Computed values

ilmenite magnesium titanium trioxide | HSE06 | bulk modulus B 181 GPa; vs experiment: bulk modulus = 161 GPa (single crystal, high-pressure single-crystal X-ray diffraction)
211 MAX phase Ti2AlC | B3LYP | bulk modulus B 140 GPa; vs experiment: bulk modulus = 144 GPa (MAX phase)